Simulation summary

Task: estimate the PBEsol result for MAX-phase CGeV<sub>2</sub>.
Answer: isotropic shear modulus 112 GPa, polycrystalline elastic modulus E 282 GPa, Poisson's ratio of a randomly oriented polycrystal 0.264, elastic constant C<sub>11</sub> 316 GPa, elastic constant C<sub>12</sub> 131 GPa and elastic constant C<sub>13</sub> 148 GPa

Q: What does r2SCAN, corrected for spin-orbit coupling give for kagome Fe3Sn2 (space group R-3m)?
A: The E<sub>form</sub> is 0.07 eV atom⁻¹.

As measured, Al3F14Na5 (P4/mnc) has a volume of 11.63 Å³/atom (diffraction).
Q: What does HSEsol give for chiolite (Al<sub>3</sub>F<sub>14</sub>Na<sub>5</sub>)?
A: The mean atomic volume is 11.3 Å³ per atom.

Task: estimate the HSE06 result for α-cobalt(II) orthosilicate.
Answer: calculated E<sub>gap</sub> 4.11 eV